DFT results

When ZrCuPb2 (P4/nmm, no. 129) (+3.6% (001) biaxial strain) is calculated with EAM (force field) (remark: doubtful: it relaxed to a cell whose proportions differ from the given one's by over 8%), the ΔE vs. the undeformed cell is 12.52 meV/atom and the average in-plane stress (tensile positive) is 2.167 GPa.
When TaW2Re (F-43m, no. 216) is calculated with GGA-PBE, the mean carrier speed at the Fermi energy is 4.940 10⁵ m/s.
We ran HSE on SiC7 (P-43m, no. 215) and found that its computed direct gap E_g,dir is 4.001 eV.
We ran GGA-PBE on VNbO4 (Cmmm, no. 65) (under uniaxial strain of -3% in the [100] direction) and found that its density of states N(E) averaged over approximately E_F ± 0.2 eV is 0.680 states/eV per atom, its spin polarization near the Fermi level is 86.71 % and its maximum atom-resolved spin moment is 1.266 μ_B.
We ran GGA-PBEsol on sodium indate (NaInO2) (R-3m, no. 166) and found that its volume per atom is 12.5 Å3/atom.
We ran PBE0@PBE on Sr2LaNbO6 (Pmm2) (+3% biaxial strain in the (001) plane) and found that its computed direct gap E_g,dir is 4.787 eV.
We ran optB88-vdW on GeSi2C3 (P3m1, no. 156) and found that its computed bandgap energy is 0.00 eV.
When Ir6MoSi6 (P6/mmm, no. 191) is calculated with r²SCAN, the density of states N(E) averaged over approximately E_F ± 0.4 eV is 0.322 states/eV per atom, the spin polarization near the Fermi level is 35.29 % and the maximum atom-resolved spin moment is 1.575 μ_B.
We ran GGA-PBE on Al4PBi2Sb (P3m1, no. 156) and found that its ΔH_f is -0.07 eV per atom.
When Mn3GaN (Pm-3m) is calculated with GGA-PBEsol, the ΔH_f is -0.43 eV per atom.
We ran r2SCAN+rVV10 on molybdenum(VI) oxide-II (under uniaxial strain of +0.8% in the [010] direction) and found that its ΔE vs. the undeformed cell is 0.591 meV/atom and its σ_uniaxial (tensile > 0) is 1.941 GPa.
When moissanite-6H (silicon carbide) (+0.5% (0001) biaxial strain) is calculated with GGA-PBE, the unit-cell parameter a is 3.110 Å, the c is 15.17 Å, the theoretical density is 3.143 g/cc, the average nearest-neighbor distance ⟨d_NN⟩ is 1.900 Å, the minimum distance from Si to its nearest neighbors is 1.899 Å and the distance from Si to its farthest first-shell neighbor is 1.905 Å. In experiments on unstrained SiC (6H, P63mc), the density is 3210 kg/m³ (300 K). In experiments on unstrained SiC (α, P63mc), a = 3.08, c = 15.1 Å (298 K).
When InH2F (P4/mmm) (-0.5% biaxial strain in the (001) plane) is calculated with PET-MAD-S 1.6 (machine-learned potential), the ΔE vs. the undeformed cell is 0.361 meV/atom and the average in-plane stress (tensile positive) is -0.780 GPa.
We ran PET-OMat-S (machine-learned potential) on ZnPbPAs (R3m) and found that its volume per atom is 26.2 Å3/atom.
When W3S5Se (Cm, no. 8) (+3% equibiaxial strain in (001), other strain components zero) is calculated with PBE+D3(BJ) (remark: without LO-TO splitting), the highest Γ-point phonon frequency is 410 1/cm.
We ran r²SCAN on Co2PtAl4 (Cm, no. 8) and found that its magnetic moment is 0.25 Bohr magnetons per atom.
We ran HSE06@PBE on K2Zn6O7 (P42/mnm, no. 136) (-0.8% (001) biaxial strain) and found that its computed direct gap E_g,dir is 2.596 eV.
When Ba2H3NO6 (P-62m, no. 189) is calculated with DFT-LDA, the computed bandgap energy is 2.50 eV.
When ScNbS2Se2 (P3m1, no. 156) is calculated with GGA-PBE, the density of states N(E) averaged over approximately E_F ± 0.2 eV is 0.929 states/eV per atom.
When NaVSeS (P-6m2, no. 187) is calculated with MS2 (remark: doubtful: it includes the strain energy of another functional's geometry), the ΔH_f is -1.01 eV per atom.
We ran optB86b-vdW on Ta4Al3Ru (Im-3m, no. 229) and found that its density of states N(E) averaged over approximately E_F ± 0.2 eV is 0.950 states/eV per atom.
We ran SevenNet-l3i5 (machine-learned potential) on CoFe (P-6m2, no. 187) (-1% (0001) biaxial strain) and found that its lowest optical phonon frequency at Γ (imaginary shown as negative) is 134.7 1/cm.
When potarite (PdHg) (P4/mmm, no. 123) is calculated with MACE-MPA-0 (machine-learned potential), the volume per atom is 18.0 Å3/atom. As measured, it has a volume of 16.95 Å³/atom (diffraction).
When HfTiVN3 (P3m1, no. 156) (+1.6% (10-10) biaxial strain) is calculated with PET-OMat-S (machine-learned potential), the ΔE vs. the undeformed cell is 6.901 meV/atom and the average in-plane stress (tensile positive) is 6.714 GPa.